crystal	symmetry	system	functional	remark	atomic volume [Å³ per atom]	observed
Ba2TiRuO6	P4/mmm	-	SevenNet-0 (machine-learned potential)	-	13.2	-
Ta4NbTiC4	C2/m	-	PET-OMat-S (machine-learned potential)	-	12.7	-
α-magnesium hydride	-	-	PET-OMat-S (machine-learned potential)	-	10.2	volume 10.27 Å³/atom (diffraction)
BiRuTi2O6	R3	-	AM05	-	11.4	-
Pt5Pd2NiSi8	Pm	+1.2% uniaxial strain along [010]	GGA-PBE	-	15.0	-
C14 TiZn2	P63/mmc	-	PET-OMat-S (machine-learned potential)	-	15.2	volume 15.19 Å³/atom (diffraction)
TiTaCo6	P4/mmm	-	EAM (force field)	-	12.5	-
Ru3Si2	P-6m2	-	PET-OMat-S (machine-learned potential)	-	14.8	-
Nb4N5	I4/m	-4.5% biaxial strain in the (100) plane	PET-MAD-S 1.6 (machine-learned potential)	-	10.6	unstrained Nb4N5 (I4/m): volume 11.28 Å³/atom (diffraction)
VZrCN	P4/mmm	-	PET-OMat-S (machine-learned potential)	-	11.0	-
ZrSi4C5	R3m	-	PET-OMAD-S (machine-learned potential)	-	11.4	-
super-tetragonal bismuth ferrite	-	-	GGA-PBEsol	not the ground state	13.1	BiFeO3 (R3c): volume 12.36 Å³/atom (296 K, diffraction)
HfNbTi2O8	Cmm2	10 GPa	PET-OMat-S (machine-learned potential)	-	11.1	-
ordered Ge0.5Si0.5O2	C2/m	-	GGA-PBEsol	-	9.6	-
HfTa2C3	P-3m1	-	GGA-PBE	-	11.6	-
Li2SbNbO6	P4/m	-	SevenNet-l3i5 (machine-learned potential)	-	11.6	-
GeH4	Cmcm	-	GGA-PBEsol	-	7.9	-
wurtzite beryllium selenide	-	-	GGA-PBE	-	17.4	-
HfTa2MoC4	R3m	uniaxial [1-100] strain of -1.5%	r²SCAN	-	11.1	-
ScBP2	P-3m1	-	r²SCAN	-	15.1	-
Sr3HfTiO7	I4mm	-	MACE-MPA-0 (machine-learned potential)	-	14.2	-
TaW2CN2	Amm2	-	LDA	-	10.2	-
CaMg4Nd	F-43m	-	MACE-MPA-0 (machine-learned potential)	not the ground state	28.0	-
bismuth(III) sulfide (Bi2S3)	R-3m	uniaxial [11-20] strain of +1%	CHGNet 0.3.0+D3(BJ) (machine-learned potential)	-	25.2	unstrained Bi2S3 (Pnma): volume 25.36 Å³/atom (diffraction)
RuCoNi2Si8	R3m	6 GPa	GGA-PBEsol	-	12.8	-
palladium (Pd)	Fm-3m	2.5 GPa	GGA-PBEsol	-	14.4	Pd (Fm-3m) at ambient pressure: volume 14.75 Å³/atom (diffraction)
Ba2ZrTiSe6	P-3m1	3 GPa	SevenNet-0 (machine-learned potential)	-	25.8	-
HfTiGe2Si2	F222	biaxially strained by -1.2% in the (001) plane	GGA-PBEsol	-	15.3	-
Fe3Sn	Fm-3m	-	LDA	-	12.7	Fe3Sn (P63/mmc): volume 13.98 Å³/atom (diffraction)
K3Cu3As2	R-3m	biaxially strained by -1.5% in the (0001) plane	LDA	-	22.0	-
Ir2PtNiSi4	Pm	-	PET-OMat-S (machine-learned potential)	-	14.3	-
magnesium aluminate (MgAl2O4)	R3m	biaxially strained by -1.5% in the (0001) plane	LAK	-	9.2	unstrained MgAl2O4 (Fd-3m): volume 9.42 Å³/atom (diffraction)